{"formula": "HgN₂", "sg": "C2/m", "xc": "PBEsol", "volume [Å³ per atom]": 25.5}
{"formula": "VCu", "sg": "P4/mmm", "xc": "SCAN", "remark": "doubtful: it includes the strain energy of another functional's geometry", "energy of formation [eV per atom]": 0.10}
{"formula": "Al₆N₃P₂As", "sg": "Pmm2", "case": "at 16 GPa", "xc": "HSE06", "density of states within about 0.4 eV of the Fermi level [states/eV per atom]": 0.072}
{"formula": "Ce2Co2SnGeH2", "sg": "P4mm", "xc": "SevenNet-l3i5 (machine-learned potential)", "energy of formation [eV per atom]": -0.53}
{"formula": "CdI2-type HfTe₂", "case": "under biaxial strain of -2.4% in the (0001) plane", "xc": "rev-vdW-DF2", "calculated band gap [eV]": 0.00}
{"formula": "Gd₃HfO", "sg": "P4̄m2", "xc": "r2SCAN", "energy of formation [eV per atom]": -1.08}
{"formula": "HgGa₂S₂Se₂", "sg": "P1", "xc": "r2SCAN", "mean electron mass [electron masses]": 0.17}
{"formula": "ZrW₂AlC₂", "sg": "P6₃/mmc", "xc": "HSE06", "remark": "doubtful: it includes the strain energy of another functional's geometry", "energy of formation [eV per atom]": -0.37}
{"formula": "Ba₂GeO₄", "sg": "P2₁/c", "xc": "r2SCAN", "mean distance from the Ba site to its first shell of neighbours [Å]": 2.817}
{"formula": "CoNiAgSb4", "sg": "C2/m", "xc": "LDA", "density of states within about 0.4 eV of the Fermi level [states/eV per atom]": 0.572}
{"formula": "NaNbO₂", "sg": "P6̄m2", "xc": "LAK", "mean electron mass [electron masses]": 1.08}
{"formula": "naquite (FeSi)", "case": "under biaxial strain of -3% in the (110) plane", "measured": "unstrained FeSi (cubic FeSi (B20), P213): smallest direct gap = 0.07 eV (single crystal, 7 K, spectroscopic ellipsometry)", "xc": "HSEsol", "calculated smallest direct gap [eV]": 1.397}
{"formula": "Fe₄TiSnO₈", "sg": "I4̄m2", "xc": "r2SCAN", "net moment [μB per atom]": 0.00}
{"formula": "LiNbRhAl", "sg": "F4̄3m", "xc": "r²SCAN0", "calculated smallest direct gap [eV]": 2.150}
{"formula": "CoAu₄Cu₃", "sg": "Pmmm", "xc": "HISS", "remark": "doubtful: it relaxed to a cell whose proportions differ from the given one's by over 8%", "calculated band gap [eV]": 0.00}
{"formula": "InB₃AsSb₃", "sg": "Pmm2", "xc": "mTASK", "density of states within about 0.2 eV of the Fermi level [states/eV per atom]": 0.186}